DFT results

| crystal | symmetry | case | functional | cell volume per atom [Å³/atom] | experiment |
|---|---|---|---|---|---|
| delta′-niobium(III) nitride | P6_3/mmc | pressure: 1.5 GPa | optB86b-vdW | 10.9 | NbN (P63/mmc) at ambient pressure: volume 10.55 Å³/atom (diffraction) |